[GGA-PBE] rock-salt NaBr (Fm-3m): longitudinal sound velocity v_l (polycrystalline) = 3.318 km/s, polycrystalline transverse sound velocity = 1.895 km/s, elastic Debye temperature θ_D = 207.8 K [experimental value: longitudinal speed of sound 3.355 km/s (rock salt, 295 K, Hill average of single-crystal elastic constants, ultrasonic pulse), transverse speed of sound 1.885 km/s (298 K), Debye temperature 224 K (calorimetric, from low-temperature T^3 dependence)]
[r2SCAN+D3(BJ)] rhombohedral S6 Sn1 Ta1 Ti1 (R3), ultrathin sheet, 2 ML: average nearest-neighbor distance = 2.430 angstrom, vertical height h between the lowest and highest atoms = 8.609 angstrom, average interlayer spacing = 5.785 angstrom
[LDA] trigonal As1 In3 N1 P1 (P3m1), neutral P-site vacancy (VP), 24-atom simulation cell: density of states within about 0.4 eV of the Fermi energy = 0.223 states/eV per atom
[MACE-MPA-0 (machine-learned potential)] orthorhombic Co3 Pd1 (100) (Imm2), film thickness 7.7 Å: specific surface energy = 1.99 J/m^2
[GGA-PBE] B1 C17, ultrathin sheet: a-axis length = 7.473 angstrom, vertical height h between the lowest and highest atoms = 0.000 angstrom
[r²SCAN] tetragonal germanium dioxide, neutral Ge-site vacancy (VGe), 48-atom simulation cell: total magnetic moment per cell = 4 μ_B, largest on-site spin moment = 0.450 μ_B
[GGA-PBE] Cd6Te2S3Se (Cm) (remark: doubtful: it includes the strain energy of another functional's geometry): alloy formation enthalpy from the Cm parent compounds Cd₆S₅Se and Cd₆Te₅Se = 20.00 meV atom⁻¹
[r2SCAN+D3(BJ)] trigonal S2 Se4 Sn3 (P3m1), Nb on the Sn site (NbSn) (site 2 of 3), 1/12 substitution: a-axis length = 3.773 angstrom, c-axis length = 18.37 angstrom, doped-site bond distance d_avg, averaged over the 6 nearest neighbours = 2.565 angstrom, lattice volume change on a per-atom basis = -0.428 %
[r²SCAN] sulvanite-type copper tantalum sulfide, neutral Ta-site vacancy (VTa), 32-atom simulation cell: total magnetic moment per cell = 0.999 μ_B, largest on-site spin moment = 0.122 μ_B
[PBE0@PBE] monoclinic Ga2 S1 Se1 (Cm): calculated smallest valence-to-conduction band gap at the same k-point = 2.586 eV
[PBE+D3] tetragonal copper(II) selenide (P4/nmm), ultrathin sheet, 4 ML: work function Φ = 5.32 eV
[GGA-PBEsol] NbW2Mo2 (Fmmm), (010) surface, 4.5 Å film: average nearest-neighbor distance = 2.559 angstrom, distance between the top and bottom atomic planes of the slab = 2.398 angstrom, shortest nearest-neighbor distance = 2.486 angstrom
[GGA-PBE] orthorhombic Ge2 O6 Ti1 (C222): ΔH_f = -2.07 eV/atom
[LDA] rhombohedral Ni1 Pt1 (112̄0) (R3̄m), film thickness 6.7 Å: work function Φ = 4.79 eV
[GGA-PBE] tetragonal Co1 O4 Sb1 (100) (I4̄m2), film thickness 5.9 Å: specific surface energy = 0.92 J/m^2
[HSE03] H2FeO2, sheet: largest on-site spin moment = 3.700 μ_B
[PBE0@PBE] Li2PdP2O7 (Imma): calculated HOMO-LUMO gap = 3.454 eV
[LDA (VWN)] B2 AgCd, neutral Ag-on-Cd antisite (AgCd), 32-atom simulation cell: density of states within about 0.4 eV of the Fermi energy = 0.251 states/eV per atom
[GGA-PBEsol] orthorhombic O4 Ru1 V1 (100) (Cmmm), film thickness 13.0 Å: specific surface energy = 1.09 J/m^2
[WC] trigonal Ge3 Si1 Sn2 (112̄0) (P3m1), 6.4 Å film with H-terminated surfaces: electron affinity χ = 3.51 eV
[PET-OMat-S (machine-learned potential)] zinc-blende gallium nitride: average volume per atom = 11.8 Å³/atom [experimental value: GaN (P63mc): volume 11.52 Å³/atom (diffraction)]
[GGA-PBE] YSc2InN4 (P4mm), neutral In vacancy, 32-atom cell: mean radial shift ⟨Δr⟩ of the defect's first neighbours (negative if inward) = 0.126 angstrom, maximum host-atom displacement = 0.146 angstrom
[GGA-PBEsol] tetragonal Co4 Fe1 (110) (I4/mmm), film thickness 3.5 Å: work function Φ = 4.72 eV
[GGA-PBEsol] K4Na4AsPCl2 (Pm), neutral Cl vacancy (site 2 of 2), 24-atom cell: mean radial shift ⟨Δr⟩ of the defect's first neighbours (negative if inward) = 0.053 angstrom, maximum host-atom displacement = 0.105 angstrom
[rev-vdW-DF2] monoclinic Ge3 Se4 Sn1 (P2₁/m), ultrathin sheet, 2 ML: average electron effective mass = 0.20 m0
[GGA-PBEsol] cubic potassium hydride (Fm3̄m): isotropic shear modulus μ (Hill approximation) = 11.12 GPa, Hill Young's modulus E_H = 26.68 GPa, C11 = 32.09 GPa, C12 = 6.13 GPa, C44 = 10.03 GPa, Voigt-Reuss-Hill Poisson ratio ν_VRH = 0.199
[GGA-PBE] orthorhombic Hf1 Mo1 O5 (100) (Pmn2₁), film thickness 9.6 Å: ionization energy = 6.95 eV
[LDA] Ni2GeSi (P21/m), (010) surface, 8.4 Å film: density of states within about 0.2 eV of the Fermi energy = 0.418 states/eV per atom
[SevenNet-0+D3(BJ) (machine-learned potential)] HfSnO4 (Cmmm): average volume per atom = 12.5 Å³/atom
[HSE06@PBE] vacancy-ordered double perovskite cesium hafnium chloride (111), film thickness 6.0 Å: calculated energy band gap = 5.93 eV [experimental value: bulk Cs2HfCl6 (Fm-3m): optical gap 5.6 eV (powder, photoluminescence excitation maximum of the intrinsic 375 nm emission)]
[AM05] face-centered cubic palladium (110), film thickness 12.5 Å (remark: doubtful: the run may have ended in a false, metastable or unconverged electronic or spin state): work function Φ = 4.92 eV [experimental value: work function 5.2 eV (single crystal, (110) face, photoemission)]
[LDA] manganese ditelluride, (001)-cut slab, thickness ~8 Å, Sn replacing the outermost Mn atoms: net magnetization = 0.33 μB per atom